Calculated properties

crystal  space group  theory  remark  result  experiment
ScMoO4F  Pnma  G0W0 with the Bethe-Salpeter equation (from r²SCAN)  -  calculated optical energy gap from BSE on top of G0W0 4.73 eV; lowest direct excitonic transition energy from G₀W₀ and the Bethe–Salpeter equation 4.73 eV; calculated Eb of the optical-gap exciton 1.91 eV  -
AlGaAg2S4  I-4  G0W0 with the Wannier-Mott model (from r²SCAN)  with the binding by the Wannier-Mott model  calculated optical energy gap from BSE on top of G0W0 2.83 eV; lowest direct excitonic transition energy from G₀W₀ and the Bethe–Salpeter equation 2.83 eV  -
Be5Zn7Si6O24  P1  G0W0 with the Bethe-Salpeter equation (from r²SCAN)  -  calculated optical energy gap from BSE on top of G0W0 6.39 eV; lowest direct excitonic transition energy from G₀W₀ and the Bethe–Salpeter equation 6.39 eV; calculated Eb of the optical-gap exciton 0.68 eV  -
olivine-type Mg2GeS4  -  G0W0 with the Bethe-Salpeter equation (from r²SCAN)  estimated for the indirect exciton, with the direct one at 3.98 eV  calculated optical energy gap from BSE on top of G0W0 3.85 eV  -
SrB4O7 (strontium tetraborate)  P2_12_12  G0W0 with the Bethe-Salpeter equation (from r²SCAN)  estimated for the indirect exciton, with the direct one at 10.07 eV  calculated optical energy gap from BSE on top of G0W0 9.59 eV  SrB4O7 (orthorhombic Pmn21): optical gap 10.33 eV (optical absorption edge)
NbAlMg2O6  R3  G0W0 with the Bethe-Salpeter equation (from r²SCAN)  estimated for the indirect exciton, with the direct one at 4.97 eV  calculated optical energy gap from BSE on top of G0W0 4.76 eV  -
high quartz (silica)  -  G0W0 with the Bethe-Salpeter equation (from r²SCAN)  estimated for the indirect exciton, with the direct one at 8.55 eV  calculated optical energy gap from BSE on top of G0W0 8.35 eV  SiO2 (amorphous, fused silica): band gap 9.0 eV (298 K)
AgAlO2  P63/mmc  G0W0 with the Bethe-Salpeter equation (from r²SCAN)  estimated for the indirect exciton, with the direct one at 3.67 eV  calculated optical energy gap from BSE on top of G0W0 2.52 eV  AgAlO2 (Pna21): band gap 2.8 eV (powder)
PdBaO2  Cmcm  G0W0 with the Bethe-Salpeter equation (from r²SCAN)  estimated for the indirect exciton, with the direct one at 1.92 eV  calculated optical energy gap from BSE on top of G0W0 1.26 eV  -
BeMg4Si5F30  P1  G0W0 with the Bethe-Salpeter equation (from r²SCAN)  -  calculated optical energy gap from BSE on top of G0W0 11.80 eV; lowest direct excitonic transition energy from G₀W₀ and the Bethe–Salpeter equation 11.80 eV; calculated Eb of the optical-gap exciton 1.53 eV  -
GaBa3Na3As4  P6_3mc  G0W0 with the Wannier-Mott model (from r²SCAN)  with the binding by the Wannier-Mott model  calculated optical energy gap from BSE on top of G0W0 1.19 eV; lowest direct excitonic transition energy from G₀W₀ and the Bethe–Salpeter equation 1.19 eV  -
SiB2F10  I-4m2  G0W0 with the Bethe-Salpeter equation (from r²SCAN)  -  calculated optical energy gap from BSE on top of G0W0 11.77 eV; lowest direct excitonic transition energy from G₀W₀ and the Bethe–Salpeter equation 11.77 eV; calculated Eb of the optical-gap exciton 2.83 eV  -